- Sc2Ir5B2Si (P4/mbm), neutral B vacancy, 40-atom cell: MVS electronic DOS in a window of about ±0.4 eV centered on the Fermi energy 0.201 states/eV per atom
- NbWTe4 (P-3m1, trigonal), neutral vacant tungsten site, 48 atoms per supercell: HSE (remark: doubtful: the cells may differ in a second way, such as a distortion that only some of them made, so their differences needn't come from the stated change) electronic DOS in a window of about ±0.4 eV centered on the Fermi energy 0.451 states/eV per atom
- paramontroseite VO2 (Pnma): r²SCAN electronic DOS in a window of about ±0.4 eV centered on the Fermi energy 0.415 states/eV per atom, near-E$_{F}$ spin polarization 99.93 %, highest spin moment of any atom 0.920 μB
- orthorhombic La$_{2}$Ir$_{4}$Ge$_{3}$Si (C222): GGA-PBEsol electronic DOS in a window of about ±0.4 eV centered on the Fermi energy 0.534 states/eV per atom
- monoclinic CuSb (P2$_{1}$/m): GGA-PBEsol electronic DOS in a window of about ±0.4 eV centered on the Fermi energy 0.414 states/eV per atom
- YCuP (P63/mmc), neutral Cu-on-P antisite, 24-atom cell: GGA-PBEsol electronic DOS in a window of about ±0.4 eV centered on the Fermi energy 0.579 states/eV per atom
- cubic Rh$_{2}$NiSn (Fm$\bar{3}$m), platinum atom occupying a nickel lattice site, 1 in 8: r²SCAN (remark: doubtful: the cells may be in different spin or electronic states, so their differences needn't come from the stated change) electronic DOS in a window of about ±0.4 eV centered on the Fermi energy 0.763 states/eV per atom, near-E$_{F}$ spin polarization -56.87 %, M$_{tot}$ per cell 10.05 μB
- hexagonal Zr$_{5}$Sn$_{3}$C (P6$_{3}$/mcm): DFT-LDA electronic DOS in a window of about ±0.4 eV centered on the Fermi energy 0.564 states/eV per atom
- WAl5 (C2/c): GGA-PBEsol electronic DOS in a window of about ±0.4 eV centered on the Fermi energy 0.265 states/eV per atom
- monoclinic InGa$_{3}$N$_{2}$As$_{2}$ (Pm), neutral indium-on-arsenic antisite defect (next to 3 Ga and 1 In), 32-atom cell: r2SCAN+SOC electronic DOS in a window of about ±0.4 eV centered on the Fermi energy 0.160 states/eV per atom
- orthorhombic SrAg$_{2}$Si$_{2}$ (Fmmm): r²SCAN electronic DOS in a window of about ±0.4 eV centered on the Fermi energy 0.292 states/eV per atom
- WSe6ICl6 (P-1), neutral Cl-on-Se antisite (site 3 of 3), 28-atom cell: DFT-LDA electronic DOS in a window of about ±0.4 eV centered on the Fermi energy 0.544 states/eV per atom
- ScNi3B2 (Imma): HSE electronic DOS in a window of about ±0.4 eV centered on the Fermi energy 0.349 states/eV per atom
- Ti5Se4 (I4/m): LAK electronic DOS in a window of about ±0.4 eV centered on the Fermi energy 0.732 states/eV per atom
- FeB (Pnma): r²SCAN electronic DOS in a window of about ±0.4 eV centered on the Fermi energy 0.600 states/eV per atom, near-E$_{F}$ spin polarization -35.46 %, highest spin moment of any atom 1.895 μB [experiment: ordered moment = 1.1 μB (for Fe, 4 K, magnetisation)]
- monoclinic Ag$_{4}$ZnCdGe$_{2}$Se$_{6}$Te$_{2}$ (Pm): r²SCAN electronic DOS in a window of about ±0.4 eV centered on the Fermi energy 0.262 states/eV per atom, mixing energy relative to Ag$_{2}$ZnGeSe$_{3}$Te and Ag$_{2}$CdGeSe$_{3}$Te in the Amm2 structure 1.547 meV/atom